Simulation summary

* TiTa2Co9 (P3m1), Ru substituting for Co (site 1 of 5), Ru doping level: 3.7%: DFT-PBEsol lattice parameter a 4.634 Å, c 7.577 Å, doped-site bond distance d_avg, averaged over the 6 nearest neighbours 2.361 Å, change in average atomic volume 0.450 %
* Mn2V2O7 (C2/m): DFT-PBEsol lattice parameter a 6.241 Å, lattice parameter b 8.631 Å, c 5.009 Å, crystallographic density Dx 4.066 g/cm3, mean NN distance 1.795 Å, lattice parameter β (conventional cell) 101.4 deg; vs lab value: a = 6.71, b = 8.726, c = 4.97 Å (on the paper's own axes), density = 3.8 g/cm³ (thortveitite type, X-ray)
* SrCuFeO3 (Amm2): DFT-PBEsol lattice parameter a 3.437 Å, lattice parameter b 3.947 Å, c 11.49 Å, crystallographic density Dx 5.434 g/cm3, mean NN distance 2.010 Å, closest atom–atom distance 1.850 Å
* NiCuZn2 (Pmmm), -2.4% biaxial strain in the (010) plane, {001} in the parent tetragonal cell: DFT-PBE lattice parameter a 2.633 Å, lattice parameter b 3.558 Å, c 5.303 Å
* CoPdNi2 (C2/m): DFT-PBE lattice parameter a 8.483 Å, lattice parameter b 2.602 Å, c 4.484 Å, crystallographic density Dx 9.649 g/cm3, mean NN distance 2.515 Å, lattice parameter β (conventional cell) 100.5 deg
* alpha-Si3N4 (P31c), S substituting for N (site 2 of 4), on 1 of 16 sublattice sites: DFT-PBE lattice parameter a 8.014 Å, c 5.638 Å, doped-site bond distance d_avg, averaged over the 3 nearest neighbours 2.092 Å, change in average atomic volume 4.737 %
* V2O5 (Pnma), N substituting for O (site 2 of 4), on 1 of 20 sublattice sites: DFT-PBE lattice parameter a 8.107 Å, lattice parameter b 6.541 Å, c 7.850 Å, avg. dopant–NN distance 1.673 Å, change in average atomic volume -4.051 %
* GaAlO3 (R32), Cl substituting for O (site 1 of 2), on 1 of 24 sublattice sites: DFT-PBEsol lattice parameter a 4.977 Å, c 13.44 Å, doped-site bond distance d_avg, averaged over the 4 nearest neighbours 2.264 Å, change in average atomic volume 5.048 %
* rock-salt NaCl: DFT-PBE lattice parameter a 5.704 Å; vs lab value: a = 5.63 Å (X-ray diffraction)
* 3R-NbS2, Sb substituting for Nb, Sb doping level: 25%: r2SCAN+D3(BJ) lattice parameter a 3.442 Å, c 18.10 Å, doped-site bond distance d_avg, averaged over the 6 nearest neighbours 2.657 Å, change in average atomic volume 6.574 %
* TiMoSe4 (P-6m2): r2SCAN+D3(BJ) lattice parameter a 3.387 Å, c 12.83 Å
* ordered Si0.75Ge0.25 (Fmm2): DFT-r2SCAN lattice parameter a 3.880 Å, lattice parameter b 9.448 Å, c 9.554 Å, crystallographic density Dx 2.976 g/cm3, mean NN distance 2.364 Å, mean Ge–neighbor distance (4 nearest neighbors) 2.405 Å
* ordered InSe0.5S0.5 (Cm): PBE+D3(BJ) lattice parameter a 6.857 Å, lattice parameter b 3.959 Å, c 8.476 Å, crystallographic density Dx 5.106 g/cm3, mean NN distance 2.598 Å, mean S–neighbor distance (3 nearest neighbors) 2.555 Å
* InAl2P2As (P3m1): DFT-PBEsol lattice parameter a 4.013 Å, c 9.832 Å, crystallographic density Dx 3.702 g/cm3, mean NN distance 2.419 Å, closest atom–atom distance 2.355 Å
* ordered PtGe0.5Si0.5 (Pmc21), Cu substituting for Pt (next to 4 Ge, 4 Pt and 2 Si), on 1 of 16 sublattice sites: DFT-PBEsol lattice parameter a 3.660 Å, lattice parameter b 6.007 Å, c 5.625 Å, doped-site bond distance d_avg, averaged over the 10 nearest neighbours 2.665 Å, change in average atomic volume -0.639 %
* FePt (R-3m): DFT-PBEsol lattice parameter a 2.686 Å, c 12.96 Å, crystallographic density Dx 15.44 g/cm3, mean NN distance 2.659 Å, closest atom–atom distance 2.659 Å; vs lab value: FePt (tetraferroplatinum, tetragonal, P4/mmm): density = 15.16 g/cm³
* In3Ga2P3As2 (Cm): DFT-PBE lattice parameter a 13.77 Å, lattice parameter b 4.135 Å, c 10.17 Å
* Sn2GeSiO8 (Cmm2), Al substituting for Sn (site 2 of 2), on 1 of 4 sublattice sites: DFT-PBE lattice parameter a 6.430 Å, lattice parameter b 6.425 Å, c 5.978 Å, doped-site bond distance d_avg, averaged over the 6 nearest neighbours 1.953 Å, change in average atomic volume -3.490 %
* In3P2Sb (P3m1): DFT-PBE lattice parameter a 4.369 Å, c 10.75 Å, crystallographic density Dx 4.933 g/cm3, mean NN distance 2.624 Å, closest atom–atom distance 2.571 Å
* Sn2Ge7Si3 (P3m1): DFT-PBE lattice parameter a 4.109 Å, c 20.37 Å
* Ru4Ge3Si (R3): DFT-r2SCAN lattice parameter a 6.849 Å, c 8.277 Å
* CsLi2Cl3 (Cmcm): DFT-PBEsol lattice parameter a 9.514 Å, lattice parameter b 11.43 Å, c 5.770 Å
* GeSb2Te4 (R3m), In substituting for Ge, 1 in 4: rev-vdW-DF2 lattice parameter a 4.291 Å, c 41.33 Å, doped-site bond distance d_avg, averaged over the 3 nearest neighbours 2.965 Å, change in average atomic volume 0.759 %
* 4H-SiC (P63mc): DFT-PBEsol lattice parameter a 3.080 Å, c 10.08 Å, crystallographic density Dx 3.216 g/cm3, mean NN distance 1.886 Å, closest contact distance among atoms other than hydrogen 1.884 Å; vs lab value: a = 3.08 Å (4H, may contain about 1 at% Al, X-ray diffraction), density = 3.22 g/cm³ (4H, 298 K, from lattice parameters)
* ordered Mg0.4Zn0.6O (R3m): DFT-PBE lattice parameter a 3.266 Å, c 39.88 Å
* Al4HfTiO10 (Amm2), N substituting for O (next to 2 Al and 2 Hf), N doping level: 10%: DFT-r2SCAN lattice parameter a 9.901 Å, lattice parameter b 3.680 Å, c 9.320 Å, doped-site bond distance d_avg, averaged over the 4 nearest neighbours 2.093 Å, change in average atomic volume 0.510 %
* ZnSiN2 (P3m1), Al substituting for Zn, on 1 of 9 sublattice sites: DFT (LDA) lattice parameter a 3.030 Å, c 5.125 Å, doped-site bond distance d_avg, averaged over the 4 nearest neighbours 1.863 Å, change in average atomic volume -0.278 %
* GeSi5 (P3m1), Al substituting for Ge (site 2 of 2), on 1 of 6 sublattice sites: DFT-PBE lattice parameter a 3.909 Å, c 19.13 Å, doped-site bond distance d_avg, averaged over the 4 nearest neighbours 2.435 Å, change in average atomic volume 0.344 %
* KCd13 (Fm-3c), In substituting for Cd (12-fold site), on 1 of 26 sublattice sites: DFT-PBEsol lattice parameter a 13.67 Å, doped-site bond distance d_avg, averaged over the 12 nearest neighbours 2.996 Å, change in average atomic volume 0.519 %
* anatase TiO2: DFT-PBE lattice parameter a 3.803 Å, c 9.712 Å, crystallographic density Dx 3.777 g/cm3, mean NN distance 1.948 Å, closest atom–atom distance 1.948 Å; vs lab value: a = 3.78, c = 9.49 Å (anatase), density = 3.84 g/cm³ (anatase)
* TiPtSi2 (Pmn21), Ge substituting for Si (site 1 of 2), Ge doping level: 12.5%: DFT-PBE lattice parameter a 3.583 Å, lattice parameter b 5.535 Å, c 6.328 Å, doped-site bond distance d_avg, averaged over the 8 nearest neighbours 2.631 Å, change in average atomic volume 1.027 %
* Cu2Al3 (P-1): DFT-PBEsol lattice parameter a 2.801 Å, lattice parameter b 4.715 Å, c 5.813 Å